Compound	Space group	Functional	Remark	ΔEf [eV per atom]	lab value
LaHf2Cu3In6	C2/m, #12	MACE-MPA-0 (machine-learned potential)	-	-0.11	-
BaSrCa2I8	Immm	DFT (PBEsol)	-	-1.84	-
VSn2S5Se	P3m1, #156	HSE06+D3(BJ)	-	-0.70	-
RhCoAl2	Fm-3m	DFT (PBEsol)	-	-0.81	-
LaYGaSi	F-43m, #216	r2SCAN+D3(BJ)	-	-0.57	-
Mg3Cu2In	P4/mmm	MACE-MPA-0 (machine-learned potential)	-	-0.09	-
Li2BaZrO4	I-42m	HSE06 hybrid DFT	-	-2.73	-
AgRhTe2	R-3m, #166	DFT (PBEsol)	-	-0.14	-
CaBi2O6	P-31m	r2SCAN meta-GGA	-	-1.50	-
ScRhTe	F-43m	HSE06 hybrid DFT	-	-1.37	-
HfZr2Ru3Fe3Si3	Imm2	AM05	-	-0.67	-
Ti3Mo3Ge2Si	P-62m, #189	HSE06 hybrid DFT	-	-0.58	-
Hg4STe3	C2/m, #12	r2SCAN meta-GGA	-	-0.05	-
Ba2NiAuAs2	P-6m2	PET-OMat-S (machine-learned potential)	-	-0.77	-
C2GeSi2	R-3m, #166	r2SCAN meta-GGA	-	0.88	-
HfTi3Al2	P-3m1, #164	r2SCAN-L	doubtful: it includes the strain energy of another functional's geometry	-0.33	-
AgGeSb	P63mc	DFT (PBEsol)	-	0.21	-
zinc-blende AlAs	F-43m	r2SCAN meta-GGA	-	-0.63	formation enthalpy -120 kJ/mol (298 K, thermochemical tables)
Zn2Si	P-3m1, #164	DFT (PBEsol)	-	0.18	-
LuTi2Al3Ga	Fmm2, #42	DFT-LDA	doubtful: it includes the strain energy of another functional's geometry	-0.46	-
Ag4In3SnSb4	Pm	PET-OMAD-S (machine-learned potential)	-	0.02	-
In2AlGaS4	I-42m, #121	PET-MAD-S 1.6 (machine-learned potential)	-	-0.86	-
ZnMoN2	P63/mmc	WC	doubtful: it includes the strain energy of another functional's geometry	-0.39	-
InAlPAs	Pmc2_1, #26	HSE06 hybrid DFT	doubtful: it includes the strain energy of another functional's geometry	-0.49	-
Ba3CaFe2O9	P-3m1	AM05	not the ground state; doubtful: it includes the strain energy of another functional's geometry	-2.31	-
KRbZnSe2	Ima2, #46	r2SCAN meta-GGA	-	-1.23	-
ZrTa3Ga2	Fmm2	WC	doubtful: it includes the strain energy of another functional's geometry	-0.30	-
VTaNbC3	P-3m1, #164	HSE06 hybrid DFT	-	-0.63	-
CoCrN2	P63mc	DFT (PBEsol)	-	-0.28	-
K4SiGeP4	I222, #23	r2SCAN meta-GGA	-	-0.55	-
Ca4Mg2SbAsBi2	Cm, #8	DFT-LDA	doubtful: it includes the strain energy of another functional's geometry	-0.89	-
CdBr3	C2	HSE06 hybrid DFT	-	-0.80	-